Computed values

Within PBEsol, Hf on the Sc site (Hf_Sc) (site 2 of 3) in Sc5SeS5 (P-1, triclinic) (1 out of 15) is found to have a density of states within about 0.4 eV of the Fermi level of 0.380 states/eV per atom. Within LDA, Ni on the P site (Ni_P) (site 2 of 2) in CdP2 (Pna2_1, orthorhombic) (1 out of 16) (remark: doubtful) is found to have a calculated widest gap near the Fermi level of 0.246 eV. Measurements on undoped CdP2 (P43212) find a band gap of 2.02 eV (single crystal, 293 K). Within r2SCAN, the (010) SnSe3 surface (P2_1/m, monoclinic) (slab thickness = 8.2 Å) is found to have a surface energy of 0.21 J/m². A neutral vacancy on the In sublattice (V_In) (site 4 of 5) in Ag3In5 (Pmm2, orthorhombic) (In-rich limit, 32-atom supercell) was studied in BEEF-vdW (remark: doubtful: it includes the strain energy of another functional's geometry), where its defect formation energy equals -0.34 eV. Within TM, the (010) Bi2Te2Se surface (P2_1/m, monoclinic) (slab thickness = 8.7 Å) (remark: doubtful: it includes the strain energy of another functional's geometry) is found to have a surface energy of 0.34 J/m². the (100) WRhNi6 surface (I4/mmm, tetragonal) (slab thickness = 7.3 Å) was studied in HISS, where its calculated band gap equals 0.00 eV. MgY5Sc4 (P4/mmm, tetragonal) was studied in PBEsol, where its density of states within about 0.4 eV of the Fermi level equals 1.542 states/eV per atom. Within GW (G₀W₀@r2SCAN), the (010) surface of LiSrAs (Pnma) (4.5 Å film) is found to have a calculated band gap of 1.63 eV. Mg2Pd5Au5 (C2/m, monoclinic) was studied in PBEsol, where its volume equals 15.7 Å³ per atom. Within r2SCAN, the (010) Sc2Te3 surface (Immm, orthorhombic) (slab thickness = 14.4 Å) is found to have a surface energy of 0.30 J/m². the (100) Ta8Ni surface (I4/mmm, tetragonal) (slab thickness = 9.5 Å) was studied in HSE06, where its density of states within about 0.2 eV of the Fermi level equals 0.716 states/eV per atom. Within HSE06, SnGeS4 (I-4) is found to have an energy of formation of -0.37 eV per atom. SrRu2IrGa4 (R-3m) was studied in HLE17, where its density of states within about 0.4 eV of the Fermi level equals 0.536 states/eV per atom. Within r2SCAN+SOC, a neutral vacancy on the N sublattice (V_N) in Nb2CN (Cmc2_1, orthorhombic) (32-atom supercell) is found to have a density of states within about 0.4 eV of the Fermi level of 0.491 states/eV per atom. Within PBEsol, Ti on the Ta site (Ti_Ta) in TaRuNiCu (Pmmm, orthorhombic) (1 out of 8) is found to have a substitution energy of -0.65 eV. Within optB88-vdW, YSc2InC (P4/mmm) is found to have a calculated band gap of 0.00 eV. The (10-10) surface of Nb2Co3Sn (P63/mmc) (8.6 Å film) was studied in MACE-MPA-0 (machine-learned potential), where its surface energy equals 2.23 J/m². Within r2SCAN, the (11-20) Zn4SSe2Te surface (R3m, rhombohedral) (slab thickness = 4.0 Å) is found to have an ionization potential of 5.99 eV. Neutral Au on the Pd site (Au_Pd) (next to 4 Au, 6 Pd and 2 Sb) in Pd5Au2Sb (C2/m, monoclinic) (32-atom supercell) was studied in r2SCAN, where its mean outward shift of the defect site's first shell of neighbours equals 0.012 Å and its largest shift of a host atom equals 0.175 Å. Cl on the O site (Cl_O) (site 1 of 3) in SrNb2O6 (C2/m, monoclinic) (1 out of 18) was studied in HSE06, where its calculated widest gap near the Fermi level equals 3.504 eV, its calculated gap between filled and empty levels equals 1.688 eV, its net spin moment of the cell equals 1 μB and its largest spin moment on one atom equals 0.764 μB. Measurements on undoped SrNb2O6 (P21/c) find a band gap of 4.18 eV (powder, UV-vis diffuse reflectance absorption edge). Ba3Hf2MnO9 (P-3m1, trigonal) was studied in HSE06, where its calculated widest gap near the Fermi level equals 3.625 eV, its calculated gap between filled and empty levels equals 3.625 eV and its largest spin moment on one atom equals 2.790 μB. the (110) CrTaC2 surface (P4/mmm, tetragonal) (slab thickness = 4.3 Å) was studied in MACE-MPA-0 (machine-learned potential), where its surface energy equals 1.72 J/m². Within r2SCAN+SOC, La3Y6In9Bi2Te16 (P1) (close pair) (remark: doubtful: it includes the strain energy of another functional's geometry) is found to have an interaction energy of the pair (negative for attraction) of 0.097 eV. Within r2SCAN+rVV10, Ti on the W site (Ti_W) in WMo5Al2 (P-4m2, tetragonal) (1 out of 4) is found to have a substitution energy of -0.68 eV.